First-principles data

[r2SCAN meta-GGA] Li3GdAs2 (P-3m1): total magnetic moment per atom = 1.17 Bohr magnetons per atom
[r2SCAN meta-GGA] cubic CrCo3 (#221): total magnetic moment per atom = 1.23 Bohr magnetons per atom
[HSE06 hybrid DFT] FeCoNiZnN (Pmmm): total magnetic moment per atom = 0.84 Bohr magnetons per atom
[HSE06 hybrid DFT] Ni3Pd (Pm-3m), on the lattice of Ni3Fe: total magnetic moment per atom = 0.68 Bohr magnetons per atom [measured: unstrained Ni0.75Pd0.25 (alloy, Fm-3m): saturation moment per atom 0.59 μB]
[r2SCAN+SOC] A15 V3Al: total magnetic moment per atom = 0.44 Bohr magnetons per atom
[GGA-PBEsol] CuCrO2 (Cmcm), at 1.5 GPa: total magnetic moment per atom = 0.00 Bohr magnetons per atom
[PBEsol+SOC] hexagonal VFeSb (#194) (remark: doubtful): total magnetic moment per atom = 0.18 Bohr magnetons per atom
[GGA-PBEsol] NbCo5 (Cmmm): total magnetic moment per atom = 0.78 Bohr magnetons per atom
[revPBE0] orthorhombic Li3RhO4 (#65), +2% biaxial strain parallel to (010): total magnetic moment per atom = 0.00 Bohr magnetons per atom
[r2SCAN meta-GGA] Heusler Co2FeSn (#225): total magnetic moment per atom = 1.50 Bohr magnetons per atom [measured: Co2FeSn (Fm-3m): saturation moment per atom 1.295 μB (film, 5 K, magnetometry)]
[PBEsol+SOC] TiPd5Si4 (P4/mmm): total magnetic moment per atom = 0.08 Bohr magnetons per atom
[r2SCAN+rVV10] tetragonal FePt2Ni (#123): total magnetic moment per atom = 1.28 Bohr magnetons per atom